{"compound": "rock-salt HLi(110) surface", "system": "14.2-Å-thick slab", "method": "PBE", "distance between the film's outermost nuclei [Å]": 12.67, "shortest distance between two atoms [Å]": 1.877}
{"compound": "cerium oxide (Ce₂O₃)", "system": "(0001) slab, approximately 12 Å thick, with Se on the outermost O sites", "method": "PBEsol", "remark": "doubtful", "density of states within about 0.2 eV of the Fermi level [states/eV per atom]": 2.025}
{"compound": "intermetallic NiCu₅", "system": "(010) slab, approximately 11 Å thick, with Fe on the outermost Cu sites", "method": "optB88-vdW", "density of states within about 0.2 eV of the Fermi level [states/eV per atom]": 0.817, "spin polarisation near the Fermi level [%]": -58.78, "largest spin moment on one atom [μB]": 2.856}
{"compound": "AsGaIn₂P₂(010) surface", "space_group": "Cc", "system": "6.2-Å-thick slab", "method": "HSEsol", "theoretical band gap [eV]": 1.1}
{"compound": "magnesium copper oxide (MgCuO₃)", "space_group": "R3̄", "system": "(0001)-oriented surface, 4.6-Å-thick slab", "method": "r2SCAN", "mean distance to the nearest neighbour [Å]": 1.904, "distance between the film's outermost nuclei [Å]": 2.990, "shortest distance between two atoms [Å]": 1.901}
{"compound": "fluorite-type CoSi2", "space_group": "Fm-3m", "system": "neutral Co interstitial, 24-atom cell", "method": "PBEsol", "density of states within about 0.4 eV of the Fermi level [states/eV per atom]": 0.348}
{"compound": "epsilon-FeSi-type NiSi(001) surface", "system": "4.5-Å-thick slab", "method": "vdW-DF-cx", "remark": "doubtful: it includes the strain energy of another functional's geometry", "surface energy [J/m²]": 1.5}
{"compound": "magnesium zinc sulfide (MgZn₃S₄)", "space_group": "P3m1", "system": "(112̄0)-oriented surface, 7.7-Å-thick slab", "method": "PBEsol", "surface energy [J/m²]": 0.5}
{"compound": "TaNbC", "space_group": "C2/m", "system": "N substituting for C, under +1.5% of biaxial strain in the (11-20) plane, 1 in 8", "method": "PBE", "remark": "doubtful", "substitution energy [eV]": -0.8}
{"compound": "Ga4PAs3", "space_group": "Pmm2", "measured": "Ga4PAs3 (alloy, F-43m): band gap 1.72 eV (film, photoluminescence)", "method": "PBE0@PBE", "theoretical widest gap near the Fermi level [eV]": 2.239, "theoretical gap between filled and empty levels [eV]": 2.239}
{"compound": "ruthenium gold germanide (RuAuGe₂)", "space_group": "Pmn2₁", "system": "(100)-oriented surface, 5.5-Å-thick slab", "method": "PET-OMat-S (machine-learned potential)", "surface energy [J/m²]": 1.1}
{"compound": "niobium phosphide (NbP)", "space_group": "P6̄m2", "system": "(112̄0)-oriented surface, 6.7-Å-thick slab", "method": "PBE", "surface energy [J/m²]": 2.3}
{"compound": "Pb2ZrTiO6", "space_group": "Pmm2", "system": "P substituting for O (next to 2 Zr), 8.33% P", "method": "PBE", "lattice constant a [Å]": 4.875, "lattice constant b [Å]": 7.941, "lattice constant c [Å]": 4.028, "mean distance from the doped site to its 2 nearest neighbours [Å]": 2.758, "change in volume per atom [%]": 8.705}
{"compound": "Al₆As₄PSb", "space_group": "C222", "system": "neutral Sb self-interstitial (Sbᵢ), simulation box of 24 atoms", "method": "r2SCAN", "theoretical widest gap near the Fermi level [eV]": 0.219, "theoretical gap between filled and empty levels [eV]": 0.000}
{"compound": "intermetallic LaIn₃", "space_group": "Pm3̄m", "method": "SCAN", "density of states within about 0.4 eV of the Fermi level [states/eV per atom]": 0.444}
{"compound": "cadmium mercury zinc telluride (CdHgZnTe₃)", "space_group": "Imm2", "system": "(100)-oriented surface, 6.7-Å-thick slab", "method": "PBEsol", "surface energy [J/m²]": 0.3}
{"compound": "lutetium bismuth aluminum oxide (LuBiAl₂O₆)", "space_group": "R3", "method": "LDA", "remark": "doubtful: it includes the strain energy of another functional's geometry", "energy of formation [eV per atom]": -3.0}
{"compound": "TiNbAl6", "space_group": "C2/m", "system": "neutral Nb-on-Al antisite (next to 8 Al, 3 Nb and 1 Ti), 24-atom cell, from the pure elements", "method": "LDA", "defect formation energy [eV]": 1.7}
{"compound": "Co2PtNi", "space_group": "Pmmm", "system": "Zn substituting for Pt, 25% Zn", "method": "rev-vdW-DF2", "density of states within about 0.4 eV of the Fermi level [states/eV per atom]": 1.224, "spin polarisation near the Fermi level [%]": -66.31, "net spin moment of the cell [μB]": 16.84, "largest spin moment on one atom [μB]": 1.677}
{"compound": "niobium molybdenum nitride (NbMoN₂)", "space_group": "P6̄m2", "system": "(112̄0)-oriented surface, 4.4-Å-thick slab", "method": "PBEsol", "mean distance to the nearest neighbour [Å]": 2.016, "distance between the film's outermost nuclei [Å]": 2.879, "shortest distance between two atoms [Å]": 1.993}
{"compound": "lithium niobium sulfide (LiNbS₃)", "space_group": "R3c", "system": "(112̄0)-oriented surface, 9.5-Å-thick slab", "method": "PBEsol", "ionization potential [eV]": 6.4}
{"compound": "intermetallic InBi(100) surface", "space_group": "P4/nmm", "system": "7.4-Å-thick slab", "method": "SevenNet-l3i5 (machine-learned potential)", "surface energy [J/m²]": 0.3}
{"compound": "Al₂CS(112̄0) surface", "space_group": "R3m", "system": "5.2-Å-thick slab", "method": "PBEsol", "work function [eV]": 4.5}
{"compound": "lithium aluminum iodide (LiAlI₄)", "space_group": "P4̄m2", "method": "PBE+D3(BJ)", "lattice constant a [Å]": 4.483, "lattice constant c [Å]": 9.926, "density [g/cm³]": 4.508, "mean distance to the nearest neighbour [Å]": 2.692, "mean distance from Al to its 4 nearest neighbours [Å]": 2.659}